Simulation summary

CMoSiW (Pmm2) | DFT (LDA) | energy of formation -0.03 eV/atom
Al4HfO10Ti (Amm2), ε_biax = +2.4% in the (001) plane | LAK | hole mass (harmonic mean over directions) 1.181 m_e
GaN (gallium(III) nitride), ε_biax = +3% in the (11-20) plane | GW (G0W0 from PBE) | calculated band gap 2.49 eV; vs experiment: unstrained GaN (wurtzite, P63mc): band gap = 3.4 eV (optical)
BeTe4Zn3 (P3m1), under +1.8% shear between [1-100] and [0001] | DFT-PBEsol | lowest optical phonon at the zone centre (negative if imaginary) 33.22 cm⁻¹
NbSe2Te2W (P3m1), ε_biax = -1.5% in the (0001) plane | rev-vdW-DF2 | density of states within about 0.2 eV of the Fermi level 0.612 states/eV per atom | energy relative to the unstrained cell 6.295 meV/atom | mean in-plane stress, positive in tension -2.691 GPa
B4Rh5 (P63/mmc), P = 4 GPa | DFT-PBEsol | volume 10.5 Å³/atom; vs experiment: B4Rh5 (P63/mmc) at ambient pressure: volume = 10.72 Å³/atom (diffraction)
C5Cu3Fe9 (P-62m) | DFT-PBE | volume 9.3 Å³/atom
LaTiO3 (lanthanum titanium trioxide) (Pm-3m), in the unit cell of LaCoO3 | PW91 | density of states within about 0.2 eV of the Fermi level 0.367 states/eV per atom
Be3ZnSSe3 (R3m) | DFT-PBE | energy of formation -0.80 eV/atom
MoNbTe4, 2D sheet | SevenNet-0 (machine-learned potential) (remark: without LO-TO splitting) | top optical phonon 206 cm-1
K3As (potassium arsenide) (P63/mmc) | DFT-PBEsol | volume 36.5 Å³/atom; vs experiment: volume = 36.99 Å³/atom (diffraction)
monoclinic barium bismuthate (C2/m), under +4.5% shear between [010] and [001] | DFT-PBEsol | energy relative to the unstrained cell 4.167 meV/atom | shear stress 2.009 GPa